First-principles data

Within DFT-r2SCAN, ordered Sn0.2Ge0.8Se0.8Te0.2 [R3m] (biaxial ε∥ = +0.75%, (0001) plane) is found to have a strain energy per atom of 0.696 meV per atom and an average in-plane stress (tensile positive) of 0.579 GPa.
In3Ga2P2Sb3 [R3m] was studied in DFT-r2SCAN (remark: without LO-TO splitting), where its maximum zone-center phonon frequency (no LO-TO splitting) equals 319 cm^-1.
Within DFT-PBEsol, RbNa2CuO2 [I4mm] is found to have a calculated bandgap of 1.5 eV.
Within optPBE-vdW, Hf2V3Co [R-3m] (-2% uniaxial strain along [11-20]) is found to have an average volume per atom of 16 Å^3/atom.
RuAl [P213] was studied in MACE-MPA-0 (machine-learned potential), where its average volume per atom equals 14 Å^3/atom. When RuAl (Pm-3m) is measured, the volume is 13.39 Å³/atom (diffraction).
ordered GeS0.5Se0.25Te0.25 [Cm] (pressure: 1 GPa) was studied in DFT (LDA), where its average volume per atom equals 21 Å^3/atom.
Within DFT-HSE06, BeH2 [I-42d] is found to have an average volume per atom of 8 Å^3/atom. In the lab, BeH2 (Ibam) shows a volume of 8.09 Å³/atom (diffraction).
Within DFT-PBEsol, BaBO3 [P1] is found to have a static k value of 9.
Within DFT-PBEsol, Ga2AlN3 [I-4m2] (biaxial ε∥ = -1.5%, (110) plane) is found to have a lowest q = 0 optical phonon frequency ν_opt (minus sign if imaginary) of 173.1 cm^-1, an orientationally averaged electronic relative permittivity εr,∞ of 5.381 and an orientationally averaged refractive index in the long-wavelength limit of 2.320.
ordered In0.5Al0.5S0.5Se0.5 [Pm] was studied in r²SCAN+D3(BJ) (remark: without LO-TO splitting), where its maximum zone-center phonon frequency (no LO-TO splitting) equals 444 cm^-1.
Within DFT-r2SCAN, Cd2Zn2SSe3 [Amm2] is found to have a hole effective mass (harmonic mean over directions) of 0.288 mₑ and an ω_max(Γ) of the simulation cell of 271.4 cm^-1.
Rb2BaSrSb2 [P-4m2] was studied in DFT-r2SCAN, where its average volume per atom equals 48 Å^3/atom.
Within DFT-HSE06, rhombohedral LaAlO3 (-1.6% uniaxial strain parallel to [0001]) is found to have a calculated bandgap of 5.3 eV. Measurements on unstrained LaAlO3 (R-3c) find a band gap of 5.6 eV (single crystal, optical measurement).
BeCdGe2As4 [I-4] was studied in DFT-PBEsol, where its compression modulus equals 67 GPa.
Within PET-OMat-S (machine-learned potential), ordered Ga0.5Al0.5As0.5Sb0.5 [P3m1] is found to have a c44 of 26.26 GPa, a Poisson's ratio (Voigt–Reuss–Hill average) of 0.254, a calculated Vickers hardness (empirical relation) of 4.806 GPa, a speed of sound (longitudinal, polycrystalline) of 4.597 km/s, a transverse elastic wave velocity in the polycrystal of 2.641 km/s and a Debye temperature from elastic wave velocities of 292.2 K.
Within DFT-r2SCAN, Hf4GaPbAs6 [I-42m] is found to have a D(E) averaged from about 0.4 eV below to about 0.4 eV above EF of 0.372 states/eV per atom, a G_VRH of 44.00 GPa, a modulus of elasticity (Hill average) of 116.5 GPa, a c11 of 236.0 GPa, a c12 of 30.84 GPa and a c13 of 64.03 GPa.
Within r²SCANh, ordered Sn0.5Ge0.5O2 [I-4m2] (biaxial ε∥ = -0.8%, (001) plane) is found to have a calculated bandgap of 2.9 eV.
Pb2SrHf2O7 [I4/mmm] was studied in HISS+SOC, where its calculated bandgap equals 3.6 eV.
Within r²SCAN+SOC, PtCu2Al [P2/m] is found to have a D(E) averaged from about 0.2 eV below to about 0.2 eV above EF of 0.309 states/eV per atom and a mean magnitude of the group velocity on the Fermi surface of 6.817 10⁵ m/s.
Zn2Mg2SeTe3 [R3m] (-1% uniaxial strain along [11-20]) was studied in DFT-r2SCAN, where its lowest q = 0 optical phonon frequency ν_opt (minus sign if imaginary) equals 31.61 cm^-1.
Within DFT-r2SCAN, ordered Sr3As0.5P1.5 [Cm] (remark: doubtful: it relaxed to a cell whose proportions differ from the given one's by over 8%) is found to have an average volume per atom of 32 Å^3/atom.
AuCuGa2Te4 [I-42m] was studied in DFT-r2SCAN (remark: without LO-TO splitting), where its maximum zone-center phonon frequency (no LO-TO splitting) equals 216 cm^-1.
ZrTiSnS6 [P3m1] (+1% uniaxial strain along [11-20]) was studied in HSE06+D3(BJ), where its lowest q = 0 optical phonon frequency ν_opt (minus sign if imaginary) equals 29.84 cm^-1.
ordered TiSi0.5Sn0.5 [I-4m2] was studied in DFT-r2SCAN (remark: without LO-TO splitting), where its maximum zone-center phonon frequency (no LO-TO splitting) equals 302 cm^-1.
Within LMBJ, SrZn2O3 [Immm] is found to have a calculated bandgap of 3.2 eV.
Within DFT-HSE06, CrB-type VB is found to have a D(E) averaged from about 0.2 eV below to about 0.2 eV above EF of 0.213 states/eV per atom and a mean magnitude of the group velocity on the Fermi surface of 4.827 10⁵ m/s.
ordered Sc0.25Ga0.5Al0.25N [I-4] was studied in PBEsol on HSE06 bands + spin-orbit coupling, where its orientation-averaged electron mobility at 300 K equals 371.1 cm²/(V s), its basal-plane electron mobility at 300 K equals 404.2 cm²/(V s) and its μe,∥c (300 K) equals 304.9 cm²/(V s).
Within PBE0, Cd3Hg3Se2Te4 [C222] is found to have a calculated bandgap of 1.2 eV.
TiVGe [I4/mmm] was studied in DFT-PBEsol, where its lowest q = 0 optical phonon frequency ν_opt (minus sign if imaginary) equals 132.9 cm^-1.
ZrGeO4 [Cmmm] was studied in DFT (LDA) (remark: doubtful: it includes the strain energy of another functional's geometry), where its formation enthalpy equals -2.9 eV atom⁻¹.
Within HSE03, NbAl5 [Amm2] is found to have a lowest q = 0 optical phonon frequency ν_opt (minus sign if imaginary) of 103.8 cm^-1.
ferroelectric LiTaO3 [R3c] was studied in DFT-r2SCAN, where its a equals 5.137 Å, its unit-cell parameter c equals 13.82 Å, its density equals 7.443 g/cc, its nearest-neighbor distance averaged over all atoms equals 1.940 Å, its shortest O–X distance (X in the first shell) equals 1.917 Å and its distance from O to its farthest first-shell neighbor equals 2.273 Å. In the lab, LiTaO3 (R3c) shows a = 5.154, c = 13.776 Å (ferroelectric rhombohedral R3c, 300 K, hexagonal setting, neutron powder diffraction) and a density of 7.46 g/cm³ (trigonal (3m), single crystal).